DFT results

Calculations on the (100) surface of MnP-type PtGe (Pnma) (5.8 Å film) with DFT-PBE yield a surface energy γ of 1.23 J/m2.
Calculations on the (100) surface plane of Fe₂Co₅ (C2/m) (4.1 Å thin film) with revPBE yield a density of states within about 0.2 eV of the Fermi energy of 0.936 states/eV per atom, a spin polarization around the Fermi energy of -67.18 % and a largest on-site spin moment of 2.763 μ_B.
Calculations on the (112̄0) surface plane of CaGa₂ (P6₃/mmc) (4.5 Å thin film) with DFT-PBE (remark: doubtful) yield a density of states within about 0.2 eV of the Fermi energy of 0.563 states/eV per atom.
With LAK, we obtain for Sc₂Ti₂O₇ (C2/m) (remark: doubtful: it includes the strain energy of another functional's geometry) a formation energy of -3.63 eV/atom.
With DFT-PBEsol, we obtain for the (110) surface of fluorite-type CoSi2 (Fm-3m) (5.6 Å film) a surface energy γ of 1.95 J/m2.
With DFT-PBE, we obtain for a (110)-oriented slab of CuInAl (roughly 9 Å in thickness, outermost In sites occupied by Tl) (remark: doubtful) a density of states within about 0.2 eV of the Fermi energy of 0.468 states/eV per atom.
With DFT-PBEsol, we obtain for SrPb₃ (Pm3̄m) a volume of 30.1 A^3/atom. Experimentally, SrPb3 (P4/mmm) has a volume of 30.84 Å³/atom (diffraction).
Calculations on Ni_Pt in PtCu₂ (Immm) (dopant: Ni, 11.1%) with DFT-PBE yield a unit-cell edge length a of 2.716 Å, a b of 3.638 Å, a c of 7.946 Å, an average nearest-neighbor distance at the 12-coordinate dopant site of 2.609 Å and a relative change in volume per atom of -1.401 %.